Simulation summary

compound; space group; system; functional; remark; result; expt.
Ruddlesden–Popper Sr3Ti2O7; I4/mmm; -; a search for surface states (r²SCAN); -; "theoretical band gap narrowing due to unoccupied surface states 0.12 eV; theoretical extent of occupied surface states into the band gap 0.00 eV; theoretical total in-gap energy width of surface states 0.12 eV"; -
Mn3Mg2O8; P63mc, No. 186; -; r²SCAN+U; -; "ρ 4.28 g/cm^3; formation energy with respect to competing phases 21 meV/atom"; -
Sn2Ca5As6; Pbam, No. 55; -; r²SCAN+rVV10; -; "ρ 4.46 g/cm^3; formation energy with respect to competing phases -16 meV/atom; cohesive energy (E_coh) 3.85 eV atom⁻¹"; -
orthorhombic Mo3Sc2O12; -; interstitial Cl atom (Cl_i); the study of a defect (r²SCAN, against HSE06's band edges); -; "E_form (mid-gap Fermi level, growth conditions favoring the defect) 1.93 eV; formation energy of interstitial Cl at mid-gap, referenced to elemental Cl 0.73 eV"; -
In5AgSe8; P-42m, No. 111; -; HSE06; -; "theoretical direct gap E_g^dir 1.25 eV; theoretical E_gap with SO coupling 1.17 eV"; band gap 1.1 eV (polycrystal, UV-vis absorption edge)
Ga2Cu2SeS3; C2, No. 5; (20-1) surface; r²SCAN+rVV10; -; surface formation energy 0.70 J/m^2; -
SnZn2SiP4; I-4, No. 82; -; derived from a search for surface states (r²SCAN); may differ on a face or cut of like energy; semilocal E_g(surface)/E_g(bulk) 57 %; -
Cd2TeSe; I-42d, No. 122; (110) surface; r²SCAN+rVV10; -; ionization energy 5.75 eV; -
Ru4MnTa3; P4/mmm, No. 123; -; r2SCAN; -; "maximum magnetic moment on an individual atom 4.00 μB; J_s 0.48 T; Fermi-level spin polarization magnitude 36 %; energy of the lowest non-ferromagnetic order relative to the ferromagnetic state 5 meV per magnetic atom"; -
GaMg2CuSe4; I-42m, No. 121; (110) surface; r²SCAN+rVV10; -; "CBM depth below vacuum (semi-local functional) 3.95 eV; ionization potential (semilocal DFT) 5.55 eV"; -
pyrochlore Zr2Gd2O7; -; -; r2SCAN; -; "modulus of rigidity (G) 95 GPa; modulus of elasticity in tension 242 GPa"; shear modulus 92 GPa (ultrasonic pulse-echo), Young's modulus 205 GPa (powder)
TcZr; Pm-3m, No. 221; -; r2SCAN; -; "ρ 8.92 g/cm^3; formation energy with respect to competing phases -46 meV/atom; cohesive energy (E_coh) 6.37 eV atom⁻¹; density of states at the Fermi level 0.90 per eV per atom"; -
Ti4BN2; Cmcm, No. 63; dilute-limit Sr incorporation; r2SCAN; -; "Sr solution energy E_sol 4.61 eV; strontium solution energy E_sol at saturation 4.61 eV; Sr impurity relaxation volume Ω_rel 14.4 Å³"; -
Cs2PtBr6O18; R-3, No. 148; -; r2SCAN; -; "ρ 4.38 g/cm^3; formation energy with respect to competing phases 260 meV/atom; cohesive energy (E_coh) 2.62 eV atom⁻¹"; -
Ga16Mg8Si8SbAs31; Cm, No. 8; -; r²SCANh; -; "theoretical E_gap with SO coupling 1.52 eV; ρ 4.46 g/cm^3; formation energy with respect to competing phases 22 meV/atom"; -
ZnCd3S4; P-43m, No. 215; -; r²SCAN+rVV10; -; "ρ 4.69 g/cm^3; formation energy with respect to competing phases 12 meV/atom; cohesive energy (E_coh) 3.07 eV atom⁻¹"; -
monoclinic Li2SnO3; C2/c; neutral O vacancy, O-rich; HSE06; -; energy of formation 4.11 eV; -
Al47AgSc16; I4/mmm, No. 139; -; r2SCAN; -; "ρ 3.18 g/cm^3; formation energy with respect to competing phases -3 meV/atom; cohesive energy (E_coh) 4.17 eV atom⁻¹; density of states at the Fermi level 0.30 per eV per atom"; -
triplite-type Co2PO4F; -; element: Co; r²SCAN+U+V (U and V by linear response); -; r2SCAN+U+V max. site moment 2.67 μB; -
Nd4GeS3; I4/mmm, No. 139; -; RPBE; -; N adsorption energy (RPBE) 0.34 eV; -
pyrochlore Ta2Ca2O7; -; -; HSE06; -; magnetic moment per atom 0.00 Bohr magnetons per atom; -
Ni47Ge16Si; I4/mmm; -; r2SCAN; -; magnetic moment per atom 0.00 Bohr magnetons per atom; -
BiGa8Sb7; F-43m, No. 216; -; r²SCAN+rVV10; -; ΔH_f -0.18 eV atom⁻¹; -
Al4AgCu15; P4/mmm, No. 123; -; r2SCAN; -; volume per atom 12.2 Å^3/atom; -